Calculated properties

Within mBJ, HfSn₃O₈ in C222, No. 21 ((001)-plane biaxial strain: -2.25%, cell clamped out of plane) is found to have a me* of 0.43 m_e. ordered LiTa₀.₅Nb₀.₅O₃ in C2, No. 5 (uniaxial strain ε = +2% along [001]) was studied in rSCAN, where its me* equals 2.75 m_e. Li₂CuClBr₂ in P3m1, No. 156 was studied in r2SCAN+D3(BJ), where its me* equals 0.39 m_e. Ga6P5As in P-4m2 (+1% uniaxial strain along [100]) was studied in revPBE, where its me* equals 0.32 m_e. Within r2SCAN, TlAlTe₂ in I4/mcm, No. 140 is found to have a me* of 0.38 m_e. Within PBEsol, ordered In₀.₅Ga₀.₅P in Cm, No. 8 (at 1 gigapascals) is found to have a me* of 0.09 m_e. Experiment gives In0.5Ga0.5P (alloy, F-43m) an electron mass of 0.092 m_e (film, optically detected cyclotron resonance). ordered GaP₀.₂₅As₀.₇₅ in Cm, No. 8 was studied in LAK, where its me* equals 0.09 m_e. In experiments on GaP0.25As0.75 (alloy, F-43m), the electron mass is 0.15 m_e (5.7e+18 carriers per cm³, 300 K, n-type, reflectivity and Faraday rotation). Zr3Ge3N8 in C2 was studied in AM05, where its me* equals 0.67 m_e. Within r2SCAN, Cu2ZnTiSe4 in I-42m is found to have a me* of 1.17 m_e. Al2AsPO8 in P222 (-2.4% biaxial strain in the (100) plane) was studied in optB88-vdW, where its me* equals 0.76 m_e. Within RPBE, GeSi₁₁ in Cm, No. 8 (remark: doubtful) is found to have a me* of 0.29 m_e. ordered W₀.₇₅Mo₀.₂₅Se₂ in Pmm2, No. 25 ((010)-plane biaxial strain: +1.5%, cell clamped out of plane) was studied in PBE+D3(BJ) (remark: doubtful), where its me* equals 0.73 m_e. YVN2Br2 in R3m was studied in PBE+D3(BJ), where its me* equals 5.71 m_e. TiSiO₄ in Cmmm, No. 65 was studied in PBEsol+U, where its me* equals 0.84 m_e. Within LDA, YCuSe₂ in P2₁/c, No. 14 is found to have a me* of 0.21 m_e. Within PBEsol+D3, bütschliite K₂CaC₂O₆ (uniaxial strain ε = +3% along [1-100]) is found to have a me* of 1.17 m_e. Sr₂HfSnO₆ in C2/m, No. 12 was studied in LDA, where its me* equals 0.48 m_e. Sb₂Te₃ in Pnma, No. 62 was studied in optB88-vdW, where its me* equals 0.20 m_e. Pb2TiHfO6 in P4/mmm (at 8 GPa) was studied in PBE (remark: doubtful), where its me* equals 0.72 m_e. tetragonal TlInTe₂ (strained +1.5% in shear between [100] and [001]) was studied in PBEsol, where its me* equals 0.17 m_e. Within vdW-DF-C09, ordered Sn₀.₅Si₀.₅O₂ in C2, No. 5 is found to have a me* of 0.76 m_e. Within SCAN, ordered In₀.₅Al₁.₅O₃ in R3, No. 146 is found to have a me* of 0.39 m_e. Within PBEsol, Ca₃GeSe₄ in Pmmm, No. 47 is found to have a me* of 0.16 m_e. MgCd4Se2Te3 in I-4m2 (-1.5% uniaxial strain along [110]) was studied in LDA, where its me* equals 0.07 m_e.